First-principles data

1. titanium copper telluride (Ti<sub>6</sub>CuTe<sub>2</sub>) (space group P-62m): r2SCAN+SOC density of states within about 0.2 eV of the Fermi level 0.586 states/eV per atom
2. titanium vanadium nitride (Ti<sub>3</sub>V<sub>2</sub>N<sub>4</sub>) (space group C2/m), under 8 GPa pressure: GGA-PBEsol density of states within about 0.2 eV of the Fermi level 0.285 states/eV per atom
3. WC-type ZrTe: GGA-PBEsol density of states within about 0.2 eV of the Fermi level 0.162 states/eV per atom, mean Fermi velocity 2.983 10⁵ m/s
4. UAsS (space group I4/mmm): r²SCAN density of states within about 0.2 eV of the Fermi level 0.937 states/eV per atom, spin polarisation near the Fermi level 77.09 %, largest spin moment on one atom 2.341 μB; vs expt.: UAsS (P4/nmm): ordered moment 1.24 μB (for U, by neutron scattering)
5. K2AlF6 (space group P-3m1), at 20 GPa: WC density of states within about 0.2 eV of the Fermi level 1.155 states/eV per atom
6. delta-AuSn (space group P63/mmc), +0.75% uniaxial strain along [0001]: AM05 density of states within about 0.2 eV of the Fermi level 0.332 states/eV per atom, mean Fermi velocity 11.68 10⁵ m/s
7. Mg-Pt-Cd compound Mg<sub>3</sub>Pt<sub>2</sub>Cd<sub>2</sub> (space group R-3m), same cell size and shape as Mg<sub>3</sub>Pt<sub>2</sub>In<sub>2</sub>: optB88-vdW density of states within about 0.2 eV of the Fermi level 0.362 states/eV per atom
8. Nb-Fe-Rh compound NbFe<sub>4</sub>Rh (space group F-43m), parallel spins: SCAN+rVV10 density of states within about 0.2 eV of the Fermi level 0.901 states/eV per atom, spin polarisation near the Fermi level -50.22 %, largest spin moment on one atom 2.510 μB